Calculated properties

Be1 Te2 Zn1 (I-42d) by LDA => computed bandgap 1.98 eV
ordered NbMoS0.5Se3.5 (P3m1) by PBEsol => computed bandgap 0.00 eV
ordered In0.5Al0.5S (Pnma), lattice parameters set to InAlSe2 values by HSE06 => computed bandgap 1.77 eV
ordered Hf0.5Zr0.5S2 (C2/c) by r2SCAN+rVV10 => computed bandgap 1.22 eV
Cl6 K2 Sn1 (P-3m1) by HSE06 => computed bandgap 4.05 eV
Hf2 N3 Ru1 (I4/mmm) by LDA => computed bandgap 0.00 eV
orthorhombic ZnSiN2 (Pna21) by r2SCAN+D3(BJ) => computed bandgap 3.96 eV
ordered Ta0.75Nb0.25As (C2) by LDA => computed bandgap 0.00 eV
O4 Te1 Zn1 (P2/c), (010) biaxial strain, ε = +1.2% by PBEsol => computed bandgap 0.68 eV
Al1 Cu1 La1 Si2 (I4mm) by r2SCAN => computed bandgap 0.00 eV
Ni2 Ti1 (Cmcm) by r2SCAN => computed bandgap 0.00 eV
Al1 Hf1 S1 (P4/nmm), lattice parameters set to HfGaS values by HSEsol+SOC => computed bandgap 0.00 eV
Cu1 In1 Ir1 Zr1 (F-43m) by HSE06 => computed bandgap 0.00 eV
HfTa2WO10 (P4mm) by HSE06 => computed bandgap 3.01 eV
Mo1 Nb1 S6 W1 (Cm) by HSE06+D3(BJ) => computed bandgap 0.00 eV
PNO (I212121), -1% biaxial strain in the (010) plane by DD-r2SCANH => computed bandgap 8.33 eV
Li3 Se2 Ta1 Te2 (Cmm2), uniaxial strain ε = -0.75% along [010] by DD-r2SCANH => computed bandgap 3.80 eV
Bi1 Rh1 S1 (P2_13) by HISS => computed bandgap 1.25 eV
Cu1 F6 Ga1 Na2 (C2/m), lattice parameters set to Ag2CuGaF6 values by TASK => computed bandgap 4.05 eV
O3 Ru2 (C2/c), lattice parameters set to Nb2O3 values by HSE06 => computed bandgap 0.00 eV
Cd1 In2 O6 Sn1 (R-3) by B1WC => computed bandgap 2.23 eV
Ag1 Ge2 In1 O6 (R3) by SCAN+rVV10 => computed bandgap 0.00 eV
Al1 B1 Ga2 P4 (P-42m), lattice parameters set to Ga2AlBAs4 values by TASK => computed bandgap 1.53 eV
B1 Co2 (I4/mcm), (001) biaxial strain, ε = +1.6% by HSE06 => computed bandgap 0.00 eV [experimental value: unstrained B1 Co2 (I4/mcm): band gap 0 eV (a metal, no gap)]
Ca1 F6 Ti1 (Fm-3m) by M06-SX => computed bandgap 7.90 eV
S1 Se1 W1 (P-6m2), +2.4% shear, axes [1-100] and [0001] by HSE06+D3 => computed bandgap 1.30 eV [experimental value: S1 Se1 W1 (P3m1): optical gap 1.89 eV (film, 1 layer, 4 K, reflectance contrast and photoluminescence)]
Nb1 O5 V1 (P4/nmm), under 9 GPa pressure by rSCAN => computed bandgap 2.15 eV
Al1 Y1 Zn4 (P6/mmm) by HSE06 => computed bandgap 0.00 eV
Mg4AlSn (P4/mmm) by HSE06 => computed bandgap 0.00 eV
FrTl2NbS4 (I-42m), -0.8% uniaxial strain along [110] by HSE06 => computed bandgap 3.34 eV
MgLaAuP2 (P3m1) by r2SCAN => computed bandgap 0.61 eV
marcasite-type RuSb2 by LDA (VWN) => computed bandgap 0.00 eV [experimental value: band gap 0.29 eV (marcasite, single crystal, electrical resistivity)]